tetragonal LaOCl [P4/nmm, #129] | PBEsol | average volume per atom 18.9 Å³/atom [experimental value: volume 19.46 Å³/atom (diffraction)]
SrSc2ZrO6 [P4/mmm], at 3 GPa | MACE-MPA-0 (machine-learned potential) | average volume per atom 12.8 Å³/atom
SnCdTe2 [P4/nmm], at 4 GPa | LDA | average volume per atom 26.7 Å³/atom
ReMoS3Se [P3m1] | PBE+D3(BJ) | average volume per atom 17.5 Å³/atom
LaYTaNbO8 [P2, #3] | PBEsol | computed band gap 3.51 eV
WMo2S6 [P3m1], -1% uniaxial strain along [11-20] | PBE0@PBE | computed band gap 1.98 eV
orthorhombic BiCrO3 | PBE+U | unit-cell parameter a 5.674 angstrom | b lattice parameter 7.834 angstrom | unit-cell parameter c 5.464 angstrom
GaAl3O6 [R3, #146], under biaxial strain of -1.2% in the (0001) plane | PBE+D3 (remark: doubtful) | hole effective mass m_h* harmonically averaged over directions 1.826 m_e
NaLiS2 [P63/mmc, #194], under biaxial strain of +1.5% in the (0001) plane | r2SCAN | average volume per atom 19.8 Å³/atom
Al5P4As [I-4, #82], uniaxial strain ∥ [001]: -1.2% | GFN1-xTB (tight binding) | average volume per atom 21.4 Å³/atom
AlPN2, sheet, +1.6% biaxial strain in its plane | PET-OMat-S+D3(BJ) (machine-learned potential) | ΔE vs. the undeformed cell 9.022 meV/atom | avg. in-plane σ_2D (tension > 0) 4.694 N/m
Lu3TaO7 [Cmmm, #65] | MACE-MPA-0+D3(BJ) (machine-learned potential) | average volume per atom 12.8 Å³/atom